Simulation summary

PBEsol run on Mg5Sc3 (Cmmm) (remark: without LO-TO splitting) finished: highest-frequency Γ mode without LO–TO splitting = 266 cm⁻¹
HSE06 run on Co1 Mg1 Sc2 (P4/mmm) finished: calculated band gap = 0.00 eV
HSE12 run on Hg2 Po1 Te1 (P4/mmm), +3% uniaxial strain along [110] finished: mean atomic volume = 29.6 Å3/atom
PBEsol run on RuCuAl (Imma) finished: formation energy = -0.10 eV per atom
PET-OMat-S+D3(BJ) (machine-learned potential) run on CdSnO2 (Pmm2), at 8 GPa finished: mean atomic volume = 15.0 Å3/atom
r²SCAN run on Co4 Fe1 Pt1 (P6/mmm), +3% shear strain between [0001] and [11-20] (remark: doubtful: the average over energy may be far from the value at the Fermi level itself, and can even change the other way) finished: DOS within ~0.2 eV of EF = 0.729 states/eV per atom
MACE-MPA-0 (machine-learned potential) run on In2 Ni1 Yb1 (Cmcm), -2% uniaxial strain along [010] finished: mean atomic volume = 21.3 Å3/atom [experiment: unstrained In2 Ni1 Yb1 (Cmcm): volume = 21.08 Å³/atom (diffraction)]
LDA run on O3 Sr2 Zn1 (P3̄m1), on the lattice of Ca2ZnO3 finished: VRH shear modulus G = 73.75 GPa, VRH-averaged elastic modulus E = 200.6 GPa, C11 = 307.2 GPa, C12 = 206.2 GPa, C13 = 202.4 GPa